Simulation summary

Q: What does OFR2 give for HfMnRhNi in F-43m?
A: The volume is 14.6 Å³/atom.

Task: estimate the r2SCAN result for R-Nb₂O₅ ((100) plane strained biaxially by -1.5%).
Answer: volume 13.8 Å³/atom
Measurements on unstrained Nb2O5 (C2/m) find a volume of 14.64 Å³/atom (diffraction).

Q: What does MACE-MPA-0 (machine-learned potential) give for trigonal ordered Sn₀.₅₆₂₅Si₀.₄₃₇₅ in #156 (under an applied pressure of 4 GPa)?
A: The volume is 26.8 Å³/atom.

Q: What does MACE-MPA-0+D3(BJ) (machine-learned potential) give for orthorhombic LiAg₂Cl₃ in #63?
A: The volume is 19.7 Å³/atom.

Q: What does PBEsol give for orthorhombic Co₃Cu₃Sn₂ in #47?
A: The volume is 12.9 Å³/atom.

Q: What does MACE-MPA-0 (machine-learned potential) give for trigonal Zr₇W₆O₃₀ in #143?
A: The volume is 14.6 Å³/atom.

Q: What does rSCAN give for tetragonal MnGaGe in #129 ((001) plane strained biaxially by +2.4%) (remark: doubtful)?
A: The volume is 15.8 Å³/atom.

Task: estimate the r2SCAN result for Pb2MgZnS4 in Pmmm.
Answer: volume 22.4 Å³/atom

Q: What does r2SCAN+D3(BJ) give for triclinic C₄H₆N₄O₃Se₂ in #2 (under an applied pressure of 2 GPa)?
A: The volume is 10.1 Å³/atom.

Task: estimate the PBEsol result for monoclinic Zn₂Sn₂GeO₈ in #12.
Answer: volume 13.1 Å³/atom

Q: What does HSE06+D3(BJ) give for monoclinic ordered Zr₀.₅Ti₀.₅Se₂ in #10 ((001) plane strained biaxially by -1%)?
A: The volume is 21.6 Å³/atom.
In experiments on unstrained Zr0.5Ti0.5Se2 (P2/m), the volume is 23.13 Å³/atom (diffraction).

Task: estimate the PET-OMat-S (machine-learned potential) result for monoclinic Sn₆CSe₂ in #12.
Answer: volume 25.6 Å³/atom